First-principles data

compound  symmetry  experiment  theory  atomic volume [Å^3/atom]
LiGa₂SbSe₂  #119  -  DFT-HSE06  25
BaPt(CN)₄  #123  -  r2SCAN+rVV10  21
SrAg₄In₂  #139  -  DFT-r2SCAN  22
rock-salt HfN  #225  volume 11.53 Å³/atom (diffraction)  DFT-r2SCAN  12
LaRh  #221  -  r2SCAN+rVV10  23
NaSnTe  #164  -  vdW-DF3-opt2  37
Li₂CdI₄  #121  -  r2SCAN+rVV10  36
CaN₈  #229  -  DFT-r2SCAN  19